Simulation summary

RS-DDH predicts that In₃AsS₃ (space group Cm, No. 8) (+4.5% uniaxial strain along [001]) has a calculated lowest direct bandgap of 1.086 eV.
DFT-PBEsol gives BaCuGaGe2 (space group I-4m2) a (ρλ)_c of 39.97 10⁻¹⁶ Ω m².
DFT-PBEsol gives Cs₂TiSe₃ (space group Cmcm, No. 63) (-2% biaxial strain in the (010) plane) a wavenumber of the lowest-lying optical phonon at the Brillouin zone centre (negative if imaginary) of 24.86 1/cm.
r²SCAN+rVV10 predicts that ZrWSSe₃ (space group P3m1, No. 156) has a ΔH_f of -1.01 eV/atom.
AM05+U gives BaPd₄O₈ (space group R3̄m, No. 166) (on the lattice of BaNi4O8) (remark: doubtful: a missing or small moment may come from starting with too little spin, or none) a density of electronic states g(E) within roughly 0.4 eV on either side of the Fermi level of 0.661 states/eV per atom.
revTPSS predicts that CaNiC₂ (space group Amm2, No. 38) has a density of electronic states g(E) within roughly 0.2 eV on either side of the Fermi level of 0.158 states/eV per atom and an average Fermi velocity of 1.951 10⁵ m/s.
optB86b-vdW gives TaS2 (space group R-3m) (+6.75% shear strain between [11-20] and [1-100]) a density of electronic states g(E) within roughly 0.2 eV on either side of the Fermi level of 0.504 states/eV per atom, an average Fermi velocity of 5.344 10⁵ m/s, an energy relative to the unstrained structure of 17.72 meV/atom and a shear stress τ of 4.292 GPa.
DFT-PBEsol gives InGaSb₂ (space group P4̄m2, No. 115) (+5.4% shear strain between [110] and [001]) an energy relative to the unstrained structure of 8.533 meV/atom and a shear stress τ of 1.643 GPa.
DFT-PBEsol predicts that WTaPd₄ (space group P4/mmm, No. 123) has an atomic volume of 15.1 Å3/atom.
DFT-HSE06 predicts that BaIn2Te3Se (space group C2) has a calculated E_gap of 1.95 eV.
r²SCAN-L predicts that Pd₂B (space group Pnnm, No. 58) (-2.4% biaxial strain in the (100) plane) has an atomic volume of 12.8 Å3/atom. Experiment gives unstrained Pd2B (Pnnm) a volume of 12.47 Å³/atom (diffraction).
HSE06+D3 gives beta-InSe (space group P63/mmc) a cell length a of 4.027 angstrom, a cell length c of 17.24 angstrom, a mass per unit volume of 5.315 g cm⁻³, an average nearest-neighbour interatomic distance of 2.640 angstrom, a minimum distance from In to its nearest neighbors of 2.640 angstrom and a longest In–neighbour distance in the first coordination sphere of 2.789 angstrom. As measured, InSe (P63/mmc) has a = 4, c = 16.62 Å (β, exfoliated flakes, X-ray diffraction) and a density of 5.55 g/cm³ (hexagonal).
DFT-HSE06 predicts that SnHfGe₂ (space group P3m1, No. 156) has a calculated E_gap of 0.29 eV.
rigid-ion Morse (force field) predicts that SrAl4O7 (space group C2/c) (+1% biaxial strain in the (001) plane) has an atomic volume of 12.7 Å3/atom. Experiment gives unstrained SrAl4O7 (C2/c) a volume of 13.03 Å³/atom (diffraction).
DFT-r2SCAN predicts that Ca₄Ag₃AuAs₄ (space group Imm2, No. 44) (on the lattice of Ca4Ag3AuP4) has a wavenumber of the lowest-lying optical phonon at the Brillouin zone centre (negative if imaginary) of -41.86 1/cm.
PET-OMat-S (machine-learned potential) predicts that PbSn (space group R-3m) (-3% uniaxial strain along [1-100]) has a wavenumber of the lowest-lying optical phonon at the Brillouin zone centre (negative if imaginary) of 13.57 1/cm.
DFT-HSE06 predicts that Ga₆AlAsSb₆ (space group Imm2, No. 44) (+0.5% uniaxial strain along [100]) has an atomic volume of 28.1 Å3/atom.
DFT-PBEsol predicts that ScAgS₂ (space group P3m1, No. 156) has a ΔH_f of -1.24 eV/atom.
HISS predicts that β-WB (space group Cmcm) (+2.4% uniaxial strain along [010]) has an atomic volume of 10.2 Å3/atom. Experiment gives unstrained WB (I41/amd) a volume of 10.27 Å³/atom (diffraction).
MS-B86bl gives LaYPt₂ (space group Amm2, No. 38) an atomic volume of 23.5 Å3/atom.
DFT-PBEsol predicts that ScGa₄AlSb₆ (space group P3m1, No. 156) (remark: doubtful: the cell is unstable against strain in DFT) has a stiffness matrix element C11 of 79.64 GPa, a stiffness matrix element C12 of 36.75 GPa, a stiffness matrix element C13 of 29.28 GPa, a stiffness matrix element C33 of 99.88 GPa and a stiffness matrix element C44 of -26.72 GPa.
AM05 predicts that IrPb (space group P63/mmc) has an atomic volume of 20.5 Å3/atom. As measured, it has a volume of 19.21 Å³/atom (diffraction).
HISS predicts that Cs₄Au₂PBi (space group Amm2, No. 38) has a calculated lowest direct bandgap of 1.764 eV.
PET-OMat-S (machine-learned potential) gives NiAg₃In₂ (space group P3̄m1, No. 164) an atomic volume of 17.9 Å3/atom.